First-principles data

Ca₂ZnSO₆ (R3̄, #148); MACE-MPA-0 (machine-learned potential); lowest zone-center optical phonon frequency (negative if imaginary): 76.25 cm⁻¹
Cu₂ScInS₄ (P222₁, #17); MACE-MPA-0 (machine-learned potential); lowest zone-center optical phonon frequency (negative if imaginary): 38.61 cm⁻¹
MgHgCdS3 (P3m1); r2SCAN; calculated E_gap: 1.14 eV
Sc₄PdPtAl₂ (Pmm2, #25); PET-OMat-S (machine-learned potential); G_VRH: 28.23 GPa; VRH-averaged elastic modulus E: 76.30 GPa; Poisson's ratio (Hill): 0.352; polycrystalline longitudinal sound velocity: 4.668 km s⁻¹; shear sound speed (polycrystalline): 2.233 km s⁻¹; elastic Debye temperature θD: 277.1 K
Fe₇Co (I4/mmm, #139); SevenNet-0 (machine-learned potential); elastic tensor component C44: 97.22 GPa; Poisson's ratio (Hill): 0.291; polycrystalline longitudinal sound velocity: 4.356 km s⁻¹; shear sound speed (polycrystalline): 2.365 km s⁻¹; elastic Debye temperature θD: 349.1 K
inverse perovskite Ca₃SnO, uniaxial [111] strain of -1.5%; HSE06; cell volume per atom: 22.3 A^3/atom; vs observed: unstrained Ca3SnO (Pm-3m): volume = 22.59 Å³/atom (diffraction)
Ga2Al4P3As3 (Pm); LDA (remark: doubtful: it includes the strain energy of another functional's geometry); formation enthalpy: -0.47 eV atom⁻¹
Co2Ga2Se5 (P-3m1), at 1.5 GPa; optB88-vdW (remark: doubtful); density of states within about 0.2 eV of the Fermi energy: 0.347 states/eV per atom
Mo₂Ni₇ (C2/m, #12); PBEsol (remark: doubtful: it relaxed to a cell whose proportions differ from the given one's by over 8%); density of states within about 0.2 eV of the Fermi energy: 0.918 states/eV per atom
Fe3Pd4 (C2/m); BEEF-vdW; formation enthalpy: -0.05 eV atom⁻¹
PtZr₃S₆Se₂ (R3̄m, #166); vdW-DF2; formation enthalpy: -1.27 eV atom⁻¹
Zn₂Al₂N₂SO (Pm, #6); r2SCAN; hole eff. mass (directional harmonic avg.): 0.575 m_e
U₂Rh₂In (P4/mbm, #127); HSE06; density of states within about 0.2 eV of the Fermi energy: 0.617 states/eV per atom; spin polarization ratio near the Fermi energy: 21.81 %; maximum local spin moment: 1.915 Bohr magnetons
Nb₃Mo₃Ni₂ (P4mm, #99); MACE-MPA-0 (machine-learned potential); B0: 193 GPa
HFeOSe (Pm, #6), biaxial ε∥ = -1%, (010) plane; PBEsol (remark: doubtful); spin polarization ratio near the Fermi energy: -17.81 %
Bi3GaS3Te3 (Pm); MGGAC; optical absorption threshold at 10 per micron: 2.100 eV; 589 nm reflectivity: 40.62 %; refractive index at a wavelength of 589 nm: 4.461; optical extinction coefficient at a wavelength of 589 nm: 0.477; refractive index at a wavelength of 193 nm: 1.054; optical extinction coefficient at a wavelength of 193 nm: 1.781
FePt₃Ni₂ (P1̄, #2), C2/m-ordered; PBEsol; calculated E_gap: 0.00 eV
CuGa3 (P42/mnm); PBEsol; cell volume per atom: 17.1 A^3/atom
BaGe₂As₂ (P4₂mc, #105), under +3% shear between [001] and [100]; r2SCAN; calculated E_gap: 0.41 eV
VRhAuZn (I4̄m2, #119), using the TaRhAuZn cell parameters; LDA; density of states within about 0.2 eV of the Fermi energy: 0.930 states/eV per atom; ⟨vF⟩: 2.058 10⁵ m/s; spin polarization ratio near the Fermi energy: 69.26 %; maximum local spin moment: 1.297 Bohr magnetons
C₄Cl₃CoO₄Pb (R3, #146); rVV10; B0: 11 GPa
Pb₄SSeTe₂ (C2, #5); r2SCAN (remark: doubtful); hole eff. mass (directional harmonic avg.): 0.138 m_e
IrO3 (R-3c), -1% biaxial strain in the (11-20) plane; r2SCAN; ε⊥ (normal to the (112̄0) plane): 0.445 %
Mg₄Sn₂STe₅ (P3m1, #156); MACE-MPA-0 (machine-learned potential); G_VRH: 22.52 GPa; VRH-averaged elastic modulus E: 57.38 GPa; elastic tensor component C11: 69.64 GPa; elastic tensor component C12: 27.17 GPa; elastic tensor component C13: 29.04 GPa; elastic tensor component C33: 70.67 GPa